{"compound": "BaCa2O3", "space_group": "P-3m1", "method": "DFT-r2SCAN", "volume [Å³/atom]": 16.1}
{"compound": "HfFe₃Ag₂As₄", "space_group": "P2₁/c, no. 14", "method": "r²SCAN+rVV10", "formation energy [eV/atom]": -0.22}
{"compound": "Ni₂TeS₂", "space_group": "Pmma, no. 51", "method": "r²SCAN+rVV10", "density [g/cm³]": 5.90, "energy above competing phases [meV/atom]": 51, "cohesive energy [eV/atom]": 4.07, "states at Fermi level [per eV per atom]": 0.52}
{"compound": "TiGeO₄", "space_group": "Cmmm, no. 65", "method": "DFT-r2SCAN", "bulk modulus [GPa]": 241}
{"compound": "Ti2TcO6", "space_group": "Pm", "method": "DFT-r2SCAN", "formation energy [eV/atom]": -2.76}
{"compound": "AcCuO₃", "space_group": "Pm3̄m, no. 221", "method": "DFT-r2SCAN", "shear modulus [GPa]": 106, "Young's modulus [GPa]": 267}
{"compound": "Li2GeIrO6", "space_group": "Pnn2", "system": "transition: Néel", "method": "r²SCAN fit to orders", "mean-field Néel temperature by the fit to orders [K]": 296, "Curie-Weiss temperature by the fit to orders [K]": -359, "magnon bandwidth by the fit to orders [meV]": 53, "magnon speed by the fit to orders [km/s]": 35.3}
{"compound": "NiN₂O₂F₄", "space_group": "C2/m, no. 12", "method": "r²SCAN+rVV10", "remark": "the magnetic order is undecided", "net magnetic moment [μB/atom]": 0.22}
{"compound": "Co₅AlSi₂", "space_group": "R3̄m, no. 166", "system": "(112̄0) facet", "method": "DFT-r2SCAN", "surface energy [J/m2]": 2.02}
{"compound": "PbSn₂", "space_group": "C2/m, no. 12", "method": "DFT-r2SCAN", "bulk modulus [GPa]": 37}
{"compound": "LaSc(BH₄)₆", "space_group": "R32, no. 155", "method": "r²SCANh", "energy to give off H2 [eV per molecule]": 0.19, "mass that the first step gives off as H2 [%]": 2.49}
{"compound": "YHfSnN₃", "space_group": "C2/m, no. 12", "method": "r²SCAN+rVV10", "volume [Å³/atom]": 14.5}
{"compound": "LaNb₃Te₃O₁₈", "space_group": "P3̄m1, no. 164", "method": "DFT-PBEsol", "theoretical band gap [eV]": 1.26}
{"compound": "Nb₂MoZn₆", "space_group": "Cmc2₁, no. 36", "method": "DFT-r2SCAN", "formation energy [eV/atom]": -0.19}
{"compound": "monoclinic WO₂", "space_group": "P2₁/c, no. 14", "system": "spin-paired calculation", "method": "DFT-r2SCAN", "density [g/cm³]": 10.77, "cohesive energy [eV/atom]": 6.64, "states at Fermi level [per eV per atom]": 0.129, "measured": "WO2 (monoclinic, P21/c): density = 10.82 g/cm³ (X-ray density), cohesive energy = 6.6854 eV per atom (0 K)"}
{"compound": "Cs2FeVSe4", "space_group": "P4222", "system": "(001) surface", "method": "r²SCAN+rVV10", "ionization energy [eV]": 1.91}
{"compound": "Mg3Fe2PdO4(BO3)2", "space_group": "Pbam", "method": "r²SCAN+U", "formation energy [eV/atom]": -2.29}
{"compound": "Hf5Mo2Co8Al5", "space_group": "I4/mmm", "system": "double counting: fixed, bands: pbesol, kelvin: 600", "method": "PBEsol+DMFT at 600 K with a fixed double counting", "magnetic ions' share of the states at the poorer edge of the gap by DMFT, taken as 0 if there is no gap or a wide band sets it [%]": 0.00}
{"compound": "FeMoF₇", "space_group": "Imma, no. 74", "method": "r²SCAN+U", "formation energy [eV/atom]": -2.63}
{"compound": "Ti₂Ni₃Bi₃", "space_group": "Cm, no. 8", "method": "r²SCAN+rVV10", "net magnetic moment [μB/atom]": 0.00}
{"compound": "OsTe₂", "space_group": "Pa3̄, no. 205", "system": "compare: structure", "method": "PBEsol against the same structure relaxed again", "energy in PBEsol above the lower structure in its try's report [meV per atom]": -4}
{"compound": "Au₂Sn₂O₃", "space_group": "P1, no. 1", "method": "r²SCAN+rVV10", "volume [Å³/atom]": 14.7}
{"compound": "cubic Na₃SbSe₄", "method": "r²SCAN+rVV10", "volume [Å³/atom]": 25.6, "measured": "volume = 26.38 Å³/atom (diffraction)"}
{"compound": "Fe₃Cu₅", "space_group": "I4/mmm, no. 139", "method": "DFT-r2SCAN", "formation energy [eV/atom]": 0.17}
{"compound": "SbTeI", "space_group": "C2/m, no. 12", "method": "G0W0 from r²SCAN (with r²SCAN's spin-orbit coupling added)", "theoretical least direct gap by G0W0 with spin-orbit coupling [eV]": 1.61, "theoretical excess of the least direct gap over the band gap by G0W0 with spin-orbit coupling [eV]": 0.32}
{"compound": "MgSb₂SiTe₆", "space_group": "P3̄, no. 147", "method": "r²SCAN+rVV10", "density [g/cm³]": 5.74, "energy above competing phases [meV/atom]": 59, "cohesive energy [eV/atom]": 2.98, "states at Fermi level [per eV per atom]": 0.58}
{"compound": "Sr₂Ge₂Si", "space_group": "C2/c, no. 15", "method": "DFT-r2SCAN", "net magnetic moment [μB/atom]": 0.00}
{"compound": "NiInC", "space_group": "P4₂/mmc, no. 131", "method": "DFT-r2SCAN", "net magnetic moment [μB/atom]": 0.00}
{"compound": "LiBaSr₂Sc₂GaAs₂O₅", "space_group": "Cmme, no. 67", "method": "DFT-HSE06", "theoretical band gap [eV]": 1.96}
{"compound": "TiCrSi₂", "space_group": "P4/mmm, no. 123", "method": "DFT-r2SCAN", "remark": "the magnetic order is undecided", "largest atomic moment [μB]": 2.04, "magnetisation [T]": 0.46, "size of the spin polarisation at Fermi level [%]": 28, "lead of parallel spins over the best other order [meV per magnetic atom]": 0.0}
{"compound": "TiTcO₄", "space_group": "I4₁md, no. 109", "method": "DFT-r2SCAN", "formation energy [eV/atom]": -2.50}
{"compound": "GaV₃Mo₁₆S₃₂", "space_group": "P4̄3m, no. 215", "system": "double counting: fixed, bands: r2scan, kelvin: 600", "method": "r²SCAN+DMFT at 600 K with a fixed double counting", "magnetic ions' share of the states at the poorer edge of the gap by DMFT, taken as 0 if there is no gap or a wide band sets it [%]": 0.00}